Computed values

Compound	Space group	Case	Theory	Remark	Result	experimental value
Cu4SnGeS2Te4	Pmm2, No. 25	periodic 1/1 multilayer	HSE06	-	DOS within ~0.4 eV of E_F 0.143 states/eV per atom	-
Fe4Co2SiGe	P-4m2	1 + 1 superlattice	WC	-	atomic volume 11 Å³/atom	-
MnCo3Al2Ga2	P4/mmm, No. 123	periodic 4/4 multilayer	PBEsol	-	ΔE_f -0.4 eV per atom	-
PrSCl	P4/nmm, No. 129	-	r2SCAN	-	atomic volume 23 Å³/atom	-
nickel(II) telluride (NiTe)	-	free-standing 2D crystal	LDA	-	DOS within ~0.2 eV of E_F 0.910 states/eV per atom	-
ScPd	Pm-3m, No. 221	-	RPA@r²SCAN	doubtful: it includes the strain energy of another functional's geometry	ΔE_f -0.9 eV per atom	formation enthalpy -178.6 kJ/mol (powder, direct synthesis calorimetry)
RhAuCd2In2	P4mm, No. 99	periodic 3/3 multilayer	PBEsol	-	atomic volume 22 Å³/atom	-
PtAuAl	Cmmm, No. 65	periodic 1/1 multilayer	vdW-DF-cx	-	atomic volume 15 Å³/atom	-
BaSrCaSnO	Pmmm, No. 47	periodic 1/1 multilayer	PBEsol	-	atomic volume 27 Å³/atom	-
SnZnTe2	P63mc, No. 186	-	r²SCAN+rVV10	-	atomic volume 33 Å³/atom	-
HfCoB3	Cmcm, No. 63	-	LDA	-	calculated VBM–CBM gap 0.0 eV	-
V3Cr3Au2	R32, No. 155	periodic 1/1 multilayer	PBEsol	-	lattice parameter c 8.186 Å	-
Ga2VPO8	P-4, No. 81	periodic 1/1 multilayer	SevenNet-l3i5+D3(BJ) (machine-learned potential)	-	modulus of rigidity (Hill average) 14.01 GPa; Hill Young's modulus E_H 33.14 GPa; isotropic Poisson ratio (VRH) 0.182; polycrystalline longitudinal sound velocity 3.480 km s⁻¹; isotropic aggregate V_S 2.169 km s⁻¹; Debye temperature from elastic wave velocities 281.1 K	-
SnSiO4	I-4m2, No. 119	-	SCAN+rVV10	-	electron effective mass m* 0.32 m_0	-
InGaPSb	P2221, No. 17	-	r2SCAN	-	strong-absorption onset (α = 10 μm⁻¹) 1.582 eV; optical reflectance for 589 nm light 34.36 %; refractive index n (λ = 589 nm) 3.671; extinction coefficient k at 589 nm 0.744; refractive index n (λ = 193 nm) 1.112; extinction coefficient k at 193 nm 2.426	-
LiHg2InS4	I-4, No. 82	-	LDA	-	electron effective mass m* 0.13 m_0	-